Sr2AgO2I (R-3m) | GW (G0W0@r2SCAN) | calculated minimum vertical band gap 4.331 eV
Ga2In3Sc3N8 (No. 10), -1.2% biaxial strain in the (010) plane | DD-r2SCANH | calculated minimum vertical band gap 2.854 eV
LiTlZrF6 (P312), -3% biaxial strain in the (0001) plane | HSE06 | calculated minimum vertical band gap 6.717 eV
silicon carbide (No. 136) | HSE06 | calculated minimum vertical band gap 3.835 eV [measured: SiC (cubic, F-43m): smallest direct gap 6.0 eV (300 K)]
ZnCd3Se3Te (No. 6), -0.8% biaxial strain in the (010) plane | r2SCAN+SOC | calculated minimum vertical band gap 1.030 eV
YBa2AsO6 (No. 225), on the lattice of Ba2ScAsO6 | DD-RSH-CAM | calculated minimum vertical band gap 7.573 eV
Hg2As3Br (No. 15) | N12-SX | calculated minimum vertical band gap 1.893 eV
CdMg3Te4 (No. 215), at 1 GPa | AK13 | calculated minimum vertical band gap 3.170 eV [measured: CdMg3Te4 (alloy, F-43m): band gap 2.8 eV (film)]
BaMgAg2V2O8 (P-3) | HSE06 | calculated minimum vertical band gap 4.701 eV
MgPb4TeSe4 (No. 87) | r2SCAN+SOC | calculated minimum vertical band gap 0.862 eV
LaYO3 (P-6m2) | HSE06 | calculated minimum vertical band gap 3.511 eV
ZrKCs2OH5 (No. 107) | HSE06 | calculated minimum vertical band gap 3.764 eV
ZnCd3O4 (No. 6), +1.8% shear strain between [001] and [010] | SOGGA11-X | calculated minimum vertical band gap 3.185 eV [measured: unstrained ZnCd3O4 (alloy, Fm-3m): optical gap 2.8 eV]
Pb5Se4Te (No. 166), at 6 GPa | OFR2 | calculated minimum vertical band gap 0.325 eV
Al4NP2As (No. 25) | r²SCAN | calculated minimum vertical band gap 1.220 eV
Li2Cs2SSe (No. 99) | HSE06 | calculated minimum vertical band gap 3.502 eV | direction-averaged hole mass m_h (harmonic mean) 1.069 m_0
Al2GaN3 (No. 164), +2.4% shear strain between [0001] and [1-100] | HSE06 | calculated minimum vertical band gap 5.391 eV [measured: Al2GaN3 (alloy, P63mc): band gap 4.87 eV (film, optical transmittance and reflectance)]
ZnCd5MgTe7 (No. 160) | r2SCAN+rVV10 | calculated minimum vertical band gap 1.286 eV
wolframite-type magnesium tungstate (No. 13), +1% biaxial strain in the (001) plane | r²SCAN | calculated minimum vertical band gap 3.857 eV [measured: MgWO4 (P2/c): optical gap 4.17 eV (at an unstated temperature, by ultraviolet–visible spectroscopy, on a sample made by solid-state reaction)]
BiAsSe3 (No. 160), at 3 GPa | Hartree-Fock | calculated minimum vertical band gap 4.860 eV
CsBe4As3 (P4/mmm) | LDA | calculated minimum vertical band gap 0.727 eV
NaBaBiWO6 (F-43m) | HSE06 | calculated minimum vertical band gap 2.858 eV
Ga2O3 (R3m), on the lattice of Al2O3 | r²SCAN | calculated minimum vertical band gap 3.909 eV [measured: unstrained Ga2O3 (β, C2/m): smallest direct gap 4.9 eV (ARPES)]
InAl3S6 (No. 8), +3% biaxial strain in the (001) plane, other dimensions held | CAM-B3LYP | calculated minimum vertical band gap 6.309 eV